First-principles data

r2SCAN gives tetragonal Y₂Mn₂GaGe₃ [I4̄m2] a magnetization M of 0.00 μB per atom.

r2SCAN+rVV10 predicts that monoclinic Th(PO₄)I [P2₁/c] has a V/N of 19.4 Å^3/atom.

r2SCAN gives orthorhombic CrNiRh [Imm2] a computed VBM–CBM gap of 0.00 eV.

r2SCAN+rVV10 gives trigonal Ba₂RhNbSe₆ [P3̄m1] a density ρ of 6.08 g/cc and a cohesive energy per atom of 4.73 eV per atom.

r2SCAN+U predicts that orthorhombic Ca₂MnFeO₅ [Ima2] has a magnetization M of 0.00 μB per atom.

r2SCAN gives Ba5PdGaPb [Fmmm] a density ρ of 5.55 g/cc, a cohesive energy per atom of 3.03 eV per atom and an electronic DOS g(E_F) of 0.63 per eV per atom.

PBE predicts that YFeC [P4/nmm] has a formation energy per atom of -0.24 eV per atom.

r2SCAN predicts that CuNiO2 [I41/amd] has a V/N of 9.5 Å^3/atom.

r2SCAN+rVV10 gives cubic K₂AgPdCl₆ [Fm3̄m] a magnetization M of 0.06 μB per atom.

HSE06 gives KGa(CN2)2 [C2/m] a computed VBM–CBM gap of 3.73 eV.

rev-vdW-DF2 gives triclinic AsClF₆ [P1] a magnetization M of 0.00 μB per atom.

r2SCAN, from the Fermi surface predicts that 2H-BaCoO₃ [P6₃/mmc] has a ⟨ω_p⟩ of 1.61 eV.

PBE gives tetragonal LaC₂ a density ρ of 5.27 g/cc, an energy above the lowest-energy combination of other phases of -6 meV atom⁻¹, a cohesive energy per atom of 6.81 eV per atom and an electronic DOS g(E_F) of 0.35 per eV per atom. Experimentally, it has a density of 5290 kg/m³ (CaC2 type).

HSE06 predicts that tetragonal KCuF₄ [I4/mcm] has a computed VBM–CBM gap of 4.17 eV.

HSEsol predicts that tetragonal CsRbAu₂I₆ [I4̄m2] has a computed smallest direct gap of 1.03 eV, a density ρ of 5.66 g/cc and an energy above the lowest-energy combination of other phases of 7 meV atom⁻¹.

HSE06+D3 predicts that rhombohedral CdInGaS₄ [R3m] has a V/N of 22.3 Å^3/atom. As measured, CdInGaS4 (P3m1) has a volume of 24.13 Å³/atom (diffraction).